{"formula": "orthorhombic TiSnO2S", "sg": "Pmm2, No. 25", "xc": "GGA-PBEsol", "remark": "doubtful: it includes the strain energy of another functional's geometry", "formation energy per atom [eV atom⁻¹]": -1.77}
{"formula": "monoclinic SnSi3C2Ge2", "sg": "Pm, No. 6", "case": "+4.5% shear deformation between [001] and [010]", "xc": "GGA-PBE", "mean NN distance [Å]": 2.088, "shortest Sn–neighbor distance in the first coordination shell [Å]": 2.322, "maximum first-shell bond length around tin [Å]": 2.322}
{"formula": "tetragonal ordered ZnS0.5Te0.5", "sg": "P-4m2, No. 115", "case": "-1% (001) biaxial strain", "xc": "GGA-PBE", "lattice constant a [Å]": 4.080, "c-axis lattice parameter [Å]": 5.862, "density [g/cc]": 4.941, "mean NN distance [Å]": 2.464, "shortest Zn–neighbor distance in the first coordination shell [Å]": 2.413, "maximum first-shell bond length around zinc [Å]": 2.620}
{"formula": "Al8P3As5", "sg": "Cm", "case": "Cm order with 50% unlike pairs", "xc": "GGA-PBE", "mean atomic volume [Å^3/atom]": 22.5}
{"formula": "trigonal TaW3S2Se6", "sg": "P3m1, No. 156", "xc": "GFN1-xTB (tight binding)", "mean atomic volume [Å^3/atom]": 18.2}
{"formula": "tetragonal InBaCsP2", "sg": "P-4m2, No. 115", "case": "fixed RbBaInP2 cell", "xc": "MS2", "calculated bandgap energy [eV]": 0.36}
{"formula": "tetragonal SnTiBa2O6", "sg": "P4/mmm, No. 123", "case": "-1% axial strain in the [001] direction", "xc": "GGA-PBEsol", "calculated minimum direct band gap [eV]": 2.955}
{"formula": "tetragonal SnRb2ClI5", "sg": "I4mm, No. 107", "case": "at a pressure of 2 GPa", "xc": "HSE06 hybrid DFT", "calculated bandgap energy [eV]": 0.69}
{"formula": "Ta3WC4", "sg": "C2/c", "xc": "PET-MAD-S 1.6 (machine-learned potential)", "K0 [GPa]": 279}
{"formula": "W2GeSi3", "sg": "Pm", "xc": "r2SCAN meta-GGA", "D(E) averaged from about 0.4 eV below to about 0.4 eV above EF [states/eV per atom]": 0.120}
{"formula": "2H-tungsten(IV) selenide", "sg": "P6_3/mmc, No. 194", "case": "+3% (0001) biaxial strain", "xc": "PBE+D3(BJ)", "E_strain [meV/atom]": 24.09, "⟨σ∥⟩ (tension positive) [GPa]": 6.243}
{"formula": "monoclinic Nb7TaC4N4", "sg": "C2, No. 5", "case": "under biaxial strain of +2.4% in the (001) plane, other dimensions fixed", "xc": "MACE-MPA-0 (machine-learned potential)", "E_strain [meV/atom]": 25.61, "⟨σ∥⟩ (tension positive) [GPa]": 13.93}
{"formula": "monoclinic InTlMg10", "sg": "C2, No. 5", "xc": "r2SCAN meta-GGA", "lattice constant a [Å]": 10.83, "lattice parameter b [Å]": 5.506, "c-axis lattice parameter [Å]": 9.508, "density [g/cc]": 3.462, "mean NN distance [Å]": 3.132, "conventional-cell β [deg]": 107.9}
{"formula": "cubic tritin tetranitride", "sg": "I-43d, No. 220", "measured": "Sn3N4 (γ, spinel, Fd-3m): density = 7.42 g/cm³", "xc": "GGA-PBEsol", "density [g/cc]": 6.688, "mean NN distance [Å]": 2.059, "lattice constant a [Å]": 7.425, "min. NN distance for Sn [Å]": 2.059}
{"formula": "wurtzite InP", "sg": "P63mc", "measured": "InP (F-43m): volume = 25.41 Å³/atom (diffraction)", "xc": "DFT-LDA", "mean atomic volume [Å^3/atom]": 24.6}
{"formula": "tetragonal Au2BaSe2", "sg": "I4/mmm, No. 139", "xc": "GGA-PBEsol", "elastic stiffness c44 [GPa]": 11.36, "Voigt-Reuss-Hill Poisson ratio ν_VRH": 0.388, "vL (polycrystal) [km s⁻¹]": 3.022, "S-wave velocity of the polycrystalline material [km s⁻¹]": 1.294, "elastic Debye temperature θD [K]": 152.2}
{"formula": "tetragonal TiCa2SiO6", "sg": "P4/mmm, No. 123", "case": "+1% axial strain along [110] at fixed cross-section", "xc": "SevenNet-l3i5+D3(BJ) (machine-learned potential)", "E_strain [meV/atom]": 1.192, "σ_uniaxial (tensile > 0) [GPa]": 3.630}
{"formula": "SnHfS4", "case": "sheet, fixed TiSnS4 cell", "xc": "HSE06 hybrid DFT", "E_vac − E_VBM [eV]": 7.00}
{"formula": "hexagonal elemental tin", "sg": "P6_3/mmc, No. 194", "measured": "Sn (I41/amd): volume = 27.05 Å³/atom (diffraction)", "xc": "GGA-PBEsol", "mean atomic volume [Å^3/atom]": 34.8}
{"formula": "CoAl2", "sg": "P-3m1", "xc": "GGA-PBEsol", "D(E) averaged from about 0.2 eV below to about 0.2 eV above EF [states/eV per atom]": 0.612, "spin polarization near the Fermi level [%]": -3.75, "maximum atom-resolved spin moment [Bohr magnetons]": 0.422}
{"formula": "orthorhombic ordered Sn0.75Ge0.25O2", "sg": "Immm, No. 71", "case": "+1.5% shear deformation between [010] and [100]", "xc": "rigid-ion Morse (force field)", "E_strain [meV/atom]": 1.254, "shear stress σs [GPa]": 2.368}
{"formula": "trigonal ordered Ba0.5Ca0.5Si2", "sg": "P-3m1, No. 164", "xc": "GGA-PBE", "mean atomic volume [Å^3/atom]": 23.4}
{"formula": "ScGaO3", "sg": "P63/mmc", "xc": "r2SCAN meta-GGA", "mean atomic volume [Å^3/atom]": 11.0}
{"formula": "orthorhombic Ag2KCl3", "sg": "Immm, No. 71", "case": "fixed KNa2Cl3 cell", "xc": "r2SCAN meta-GGA", "min. optical phonon freq. at Γ (imag. as negative) [cm⁻¹]": -71.44}